DFT results

When VPt3 (I4/mmm) is measured, the saturation moment per atom is 0.025 μB (4.2 K, high-field magnetization to 150 kOe).
Task: estimate the r²SCAN+rVV10 result for TiAl3-type VPt3 (remark: not the ground state).
Answer: magnetization M 0.26 μ_B/atom